| Compound | Symmetry | System | Functional | Remark | Result | experiment |
|---|---|---|---|---|---|---|
| In₃PAsSb | No. 44 | - | LAK | doubtful: it includes the strain energy of another functional's geometry | formation energy -0.37 eV per atom | - |
| SrPbHfTiO₆ | No. 82 | - | DFT (PBEsol) | - | formation energy -2.90 eV per atom | - |
| Hf3Zr2N5 | R-3m | - | DFT-LDA | - | density of states within about 0.4 eV of the Fermi level 0.315 states/eV per atom | - |
| Ta2Ga3 | P4/m | (100) surface, 16.0 Å film | DFT (PBE) | - | work function 4.19 eV | - |
| ordered Sn₀.₅Ge₀.₅Se | No. 11 | nanosheet, 1-layer | HSE06@PBE | - | theoretical band gap 1.26 eV | - |
| MoGe₂ | No. 62 | - | SevenNet-l3i5 (machine-learned potential) | - | volume 16.1 Å³ per atom | volume 15.65 Å³/atom (diffraction) |
| (010)-oriented brookite TiO₂ surface | No. 61 | film thickness 13.8 Å | PBE+U | - | electron affinity 4.87 eV | TiO2 (phase not stated): electron affinity 4.1 eV (from conduction band minimum versus vacuum) |
| ordered Pb₂Hf₀.₅Ti₀.₅SnO₆ | No. 107 | - | MACE-MPA-0 (machine-learned potential) | - | formation energy -2.06 eV per atom | - |